Calculated properties

formula & space group & functional & volume [Å³ per atom] & experiment \\
\hline
Al$_{2}$RhLi & #225 & DFT-LDA & 13.0 & volume = 13.35 Å³/atom (diffraction) \\
GeS & Ama2 & r2SCAN+rVV10 & 21.6 & GeS (Pnma): volume = 20.48 Å³/atom (diffraction) \\
Ga$_{3}$Au$_{3}$Zr$_{2}$Rb & #187 & r2SCAN+rVV10 & 21.9 & - \\
BiPbKTeO$_{6}$ & #148 & r2SCAN meta-GGA & 17.1 & - \\
Bi$_{3}$Rh$_{2}$Sr$_{3}$ & #63 & r2SCAN+rVV10 & 27.8 & - \\
RhLaGe & #129 & r2SCAN meta-GGA & 22.0 & - \\
BiGeSbO6 & P-31c & HSE06 hybrid DFT & 12.7 & - \\
brookite TiO$_{2}$ & - & r2SCAN meta-GGA & 10.7 & volume = 10.72 Å³/atom (diffraction) \\
Mn$_{2}$MgO$_{3}$ & #164 & r2SCAN+U & 10.4 & - \\
In$_{2}$Cd$_{3}$Pd$_{2}$ & #72 & r2SCAN meta-GGA & 19.6 & - \\
Cd4ZnBe3S8 & Pc & r2SCAN+rVV10 & 19.6 & - \\
TaAlO$_{4}$ & #109 & HSE06 hybrid DFT & 10.3 & TaAlO4 (C2/m): volume = 11.73 Å³/atom (diffraction) \\